Within LDA, a Sb atom occupying a Nb lattice site in NbWS4 (P-6m2) (1 in 4) is found to have a density of states within about 0.4 eV of the Fermi energy of 0.249 states/eV per atom.
Within PBE, Ta2O5 (Pbam) (remark: doubtful: it includes the strain energy of another functional's geometry) is found to have a ΔEf of -2.8 eV atom⁻¹. When Ta2O5 (phase not stated) is measured, the formation enthalpy is -2060 kJ/mol, or -3.05 eV/atom.
Within PBEsol, a neutral vacant Na site (9-fold site) in hexagonal Na3Bi (P63/mmc) (24-atom cell) (remark: doubtful: the moment doesn't fit the electron count, so bands are partly filled on this k-mesh) is found to have a net μ_spin per cell of 0.554 Bohr magnetons and a max. atomic spin moment ms of 0.047 Bohr magnetons.
TaNbWRu9 (P3m1) was studied in PBEsol, where its ΔEf equals -0.1 eV atom⁻¹.
A neutral As-on-Ga antisite (site 2 of 4) in In3Ga4P5As2 (Cm) (28-atom cell, from the pure elements) was studied in PBE+D3 (remark: doubtful: it includes the strain energy of another functional's geometry), where its energy of formation equals 2.1 eV.
nitratine (NaNO3) was studied in r2SCAN, where its lattice parameter a equals 5.064 angstrom and its cell length c equals 16.26 angstrom. Measurements on it find a = 5.07, c = 16.829 Å (soda niter (calcite type), 298 K, X-ray diffraction).
Within PBE, Ga6AsN5 (P31m) is found to have a lattice parameter a of 5.816 angstrom and a cell length c of 5.460 angstrom.
Within PBEsol, CsRbSnI6 (F-43m) is found to have a maximum zone-centre vibrational frequency of the computational cell of 159.8 cm-1.
The (10-11) surface of AgIn2 (P-3m1) (5.4 Å film) was studied in PBE, where its work function equals 4.0 eV.
Mg5AlZn2 (Amm2) was studied in r2SCAN, where its density of states within about 0.4 eV of the Fermi energy equals 0.328 states/eV per atom.
Within PBEsol, a neutral vacant W site in WIrO6 (P4/mmm) (32-atom cell) is found to have a density of states within about 0.4 eV of the Fermi energy of 0.469 states/eV per atom.
Within PBE, the (0001) surface of hcp Pb (P63/mmc) (17.5 Å film) (remark: doubtful: it includes the strain energy of another functional's geometry) is found to have a surface energy per unit area of 0.3 J/m2. When Pb (Fm-3m) is measured, the mean surface energy is 0.62 J/m² (high temperature, near melting point).
TiWSi4 (F222) was studied in LDA, where its calculated electronic band gap equals 0.0 eV.
An atomically thin sheet of beta-InSe (P63/mmc) (1 layer) was studied in HSE06@PBE, where its calculated minimum direct band gap equals 2.436 eV. In experiments on InSe (P63/mmc), the band gap is 1.34 eV (as the energy of the lowest free exciton, at 17 K, by optical absorption, on a single crystal).
Bi substituting for Sn in SnGe2Te3 (Cm) (1 in 4) was studied in PBE, where its substitution energy E_sub equals 0.7 eV.
A neutral vacant Sb site in SrPtSb (P-6m2) (under +0.75% of biaxial strain in the (0001) plane (on the ordered crystal's own axes), 24-atom cell) was studied in PBE, where its density of states within about 0.4 eV of the Fermi energy equals 0.530 states/eV per atom.